First-principles data

Calculations on Pt2IrO6 (C2/m) with r²SCAN yield a net spin moment of 0.00 Bohr magnetons per atom.

With r²SCAN, we obtain for D019 Mg3Sn a solar-weighted absorptance of a planar surface of 24 %, a Q_LSP (−ε′/ε″) at 300 nm of 2.69, a spectral reflectance at 300 nm of 81 % and a luminous transmittance in daylight (10 nm film) of 13 %.

With r2SCAN+rVV10, we obtain for Th5SiBi3 (#193) a net spin moment of 0.00 Bohr magnetons per atom.

With r²SCAN, we obtain for Zr3InC (Pm-3m) a solar-weighted absorptance of a planar surface of 50 %, a Q_LSP (−ε′/ε″) at 633 nm of 0.00, a spectral reflectance at 633 nm of 46 %, a luminous transmittance in daylight (10 nm film) of 20 %, a difference in %R between polarizations (λ = 633 nm) of 0 points and an avg. imaginary dielectric constant from band-to-band transitions (800–2500 nm) of 17.7.

Calculations on BaAlGeF (#129) with r2SCAN+rVV10 yield a formation enthalpy of -1.93 eV per atom.

When CsPbF3 (Pm-3m) is measured, the volume is 22.12 Å³/atom (diffraction). With r2SCAN+rVV10, we obtain for CsPbF3 (#38) a mean atomic volume of 21.8 Å^3/atom.

With G0W0@r2SCAN, we obtain for HgV2O6 (#2) a G0W0-corrected r2SCAN minimum direct band gap of 4.10 eV and a ΔEg (direct minus fundamental, G0W0 from r²SCAN) of 0.12 eV.

Calculations on Pa3Ir (#63) with r²SCAN yield a ρ of 15.77 g/cm^3, an atomisation energy per atom of 6.95 eV per atom and an electronic DOS g(EF) of 1.636 per eV per atom.